NaReF6 (Fm-3m): calculated and measured properties

### Lattice constant a
| source | value | notes |
|---|---|---|
| r2SCAN meta-GGA | 8.304 Å | calculated |
| DFT (PBEsol) | 8.363 Å | calculated |
| expt. | 8.18 Å | powder X-ray diffraction |